We ran r²SCAN on PtPdLa2Mg4 (#38) and found that its average volume per atom is 24 A^3/atom.
When InTlAs2P4Se12 (#1) is calculated with MACE-MPA-0 (machine-learned potential), the average volume per atom is 30 A^3/atom.
We ran r²SCAN on HgCd4SeTe4 (#82) and found that its average volume per atom is 34 A^3/atom.
When Mg4SiGe (#123) is calculated with WC, the average volume per atom is 21 A^3/atom.
We ran PBEsol on Zn4Ca3SrO8 (#6) and found that its average volume per atom is 12 A^3/atom.
We ran r²SCAN+SOC on ZnCaBa (#107) and found that its average volume per atom is 36 A^3/atom.
When Ni6Rh6Ir2WMo (#121) is calculated with MACE-MPA-0 (machine-learned potential), the average volume per atom is 13 A^3/atom.
We ran PBEsol on W2VHfO10 (#8) and found that its average volume per atom is 13 A^3/atom.
We ran PBEsol on Ga3AlCu4Se2Te6 (#1) and found that its average volume per atom is 26 A^3/atom.
We ran HISS on CuCo2La6Ba3 (#162) and found that its average volume per atom is 40 A^3/atom.
When InBaAs (#62) is calculated with PBEsol, the average volume per atom is 31 A^3/atom.
When ZnMgS2 (#8) is calculated with SevenNet-0 (machine-learned potential), the average volume per atom is 22 A^3/atom.
When GaIn4PSb4 (#8) is calculated with PET-OMat-S+D3(BJ) (machine-learned potential), the average volume per atom is 32 A^3/atom.
We ran LDA on BaS3 (#41) and found that its average volume per atom is 26 A^3/atom. Measurements on BaS3 (P21212) find a volume of 24.16 Å³/atom (diffraction).
We ran PBEsol on tetragonal YOCl and found that its average volume per atom is 16 A^3/atom. Experiment gives it a volume of 16.75 Å³/atom (diffraction).
When Ga2Rh2Sr (#129) is calculated with PBEsol, the average volume per atom is 19 A^3/atom.
When Zn2CdS3 (#44) is calculated with Stillinger-Weber (force field), the average volume per atom is 21 A^3/atom.
We ran PET-OMat-S (machine-learned potential) on Au2RhY (#139) and found that its average volume per atom is 19 A^3/atom.
We ran r²SCAN on In3MgSr8Ba4 (#107) and found that its average volume per atom is 48 A^3/atom.
When CuGe2As3 (#9) is calculated with PBEsol, the average volume per atom is 22 A^3/atom.
We ran PBEsol on MgCaS2 (#63) and found that its average volume per atom is 22 A^3/atom.
We ran r²SCAN on W3Ta3SiGe2 (#174) and found that its average volume per atom is 16 A^3/atom.
We ran SevenNet-0 (machine-learned potential) on monoclinic double perovskite NbScSr2O6 and found that its average volume per atom is 14 A^3/atom.
When Co8Ir2AlTi (#115) is calculated with r²SCAN (remark: doubtful), the average volume per atom is 12 A^3/atom.